Compound	Space group	System	Theory	Remark	Result	expt.
HfTaNbMo3	Cmm2	-	r2SCAN	-	volume 17 Å³/atom	-
ScAl2N3	P-6m2	+0.75% uniaxial strain along [1-100]	HSE06	-	volume 11 Å³/atom	-
Sn3GeO8	P-4m2	+2% biaxial strain in the (110) plane, other dimensions held	DD-PBE0	-	computed band gap 3.2 eV	-
InYO2	P6_3/mmc	-	r2SCAN	-	lowest optical phonon at the zone centre (negative if imaginary) 48.01 cm⁻¹	-
FeCu4S4	I-42m	+3% uniaxial strain along [001], other dimensions held	r2SCAN	-	density of states within about 0.2 eV of the Fermi level 0.347 states/eV per atom; spin polarisation near the Fermi level 87.61 %; largest spin moment on one atom 3.310 μB; energy relative to the unstrained cell 5.259 meV/atom; uniaxial stress, positive in tension 3.252 GPa	-
InGaO2	R-3m	-	PBEsol	-	volume 13 Å³/atom	-
Ca3BPO3	P63/mmc	-	RS-DDH	-	computed band gap 3.8 eV	-
BaAg2SiTe4	I222	-	PBEsol	without LO-TO splitting	highest zone-center phonon 347 cm-1	-
HfSn2O6	R-3	at 2 GPa	r2SCAN+D3(BJ)-ATM	-	volume 13 Å³/atom	-
α-PbO2-type GeO2	-	-	PET-OMAD-S (machine-learned potential)	-	volume 9 Å³/atom	GeO2 (P42/mnm): volume = 9.20 Å³/atom (diffraction)
MgAl2ZrO6	P-3m1	-	r2SCAN	-	computed smallest direct gap 2.050 eV	-
CsRbCa2As2	P4mm	-	MACE-MPA-0 (machine-learned potential)	-	shear modulus (Hill average) 10.59 GPa; Young's modulus (Hill average) 27.40 GPa; elastic constant C11 47.60 GPa; elastic constant C12 9.57 GPa; elastic constant C13 16.63 GPa; elastic constant C33 24.41 GPa	-